SrCu3O4 (Pm-3n, No. 223) | DFT-r2SCAN | density: 6.215 g/cc | average distance from each atom to its closest neighbor: 2.063 Å | lattice constant a: 5.676 Å | mean distance d_avg of the 8 nearest atoms from the Sr site: 2.458 Å
RbAg2TlSe2 (P-3m1, No. 164), P-3m1-ordered, unlike-pair fraction 62% | DFT-PBEsol | E_form: -0.43 eV per atom
Zn2AlBiO6 (R3, No. 146) | MACE-MPA-0 (machine-learned potential) | elastic modulus C44: 65.25 GPa | Hill-averaged Poisson ratio: 0.318 | polycrystalline longitudinal elastic wave velocity vl: 6.260 km s⁻¹ | polycrystalline transverse sound velocity: 3.233 km s⁻¹ | Debye temperature from elastic wave velocities: 482.2 K
Ba2Li6In (P-3m1, No. 164), [0001] axis strained uniaxially by -3% | DFT-HSE06 (remark: doubtful: the k-mesh, or the interpolation on it, may be too coarse) | electronic DOS in a window of about ±0.2 eV centered on the Fermi energy: 0.538 states/eV per atom | strain energy Es: 0.633 meV per atom | applied uniaxial stress (σ > 0 for tension): -0.059 GPa
TaNiB (Cmcm, No. 63), P = 4 GPa | DFT-HSE06 | calculated band-gap energy: 0.00 eV
Ga3Al2P2Sb3 (I-4m2), +4.5% shear strain between [110] and [001] | DFT-HSE06 | calculated direct band gap: 0.860 eV | strain energy Es: 7.992 meV per atom | σ_shear: 2.247 GPa
GeSe2 (I-42d, No. 122), P = 2 GPa | DFT-HSE06 | calculated band-gap energy: 2.28 eV [observed: GeSe2 (amorphous) at ambient pressure: optical gap 2.2 eV (optical absorption)]
antifluorite Rb2O (Fm-3m), at 2 GPa | DFT-r2SCAN | volume per atom: 24.1 A^3/atom [observed: Rb2O (Fm-3m) at ambient pressure: volume 25.52 Å³/atom (diffraction)]
β-HgS | MS1 | volume per atom: 26.2 A^3/atom [observed: volume 25.05 Å³/atom (diffraction)]
Ag2Al2S3Te (C2) | MS-PBEl | me*: 0.22 mₑ
MgCd6S7 (R3m), -0.75% biaxial strain in the (0001) plane | DFT-PBEsol | harmonic mean of the directional hole effective masses: 0.392 mₑ | strain energy Es: 1.010 meV per atom | mean biaxial stress (tension positive): -0.735 GPa
MnCo2Pd9 (P4/mmm, No. 123) | HSE03 | electronic DOS in a window of about ±0.4 eV centered on the Fermi energy: 0.528 states/eV per atom | spin polarisation near the Fermi level: -49.95 % | maximum atom-resolved spin moment: 4.442 Bohr magnetons
ZrW2TaC4 (C2/m) | DFT-r2SCAN | volume per atom: 11.1 A^3/atom
CeAg2In (Fm-3m, No. 225) | EV93 | magnetic moment: 0.24 μB/atom
LuTaO4 (Cmc21), +3% uniaxial strain along [001] | TASK | me*: 1.46 mₑ
Pb2SnZr3O9 (Cmmm, No. 65) | DFT-r2SCAN | E_form: -2.65 eV per atom
Ta2OsIr2NiZn2 (C222, No. 21), P = 15 GPa | DFT-PBEsol | calculated band-gap energy: 0.00 eV
BaNiS2O8 (R-3, No. 148) | MS0 | calculated band-gap energy: 3.76 eV
Be2CuGaTe4 (I-42m) | DFT-PBEsol | static k value: 11.4
Ir2CoPdSi2 (P3m1, No. 156), -3% (0001) biaxial strain | SOGGA | electronic DOS in a window of about ±0.4 eV centered on the Fermi energy: 0.623 states/eV per atom | spin polarisation near the Fermi level: -27.78 % | maximum atom-resolved spin moment: 1.183 Bohr magnetons | strain energy Es: 32.00 meV per atom | mean biaxial stress (tension positive): -12.98 GPa
Ti4InSn (P-6m2, No. 187) | SevenNet-0 (machine-learned potential) | bulk modulus: 116 GPa
Mg6TiO8 (Fm-3m, No. 225) | WC | calculated direct band gap: 3.779 eV
Au4Pb (I4/m, No. 87) | DFT-HSE06 (remark: doubtful: it relaxed to a cell whose proportions differ from the given one's by over 8%) | E_form: 0.01 eV per atom
H4MnAs3NS6 (R3, No. 146), +0.75% (0001) biaxial strain | DFT-HSE06 | magnetic moment: 0.33 μB/atom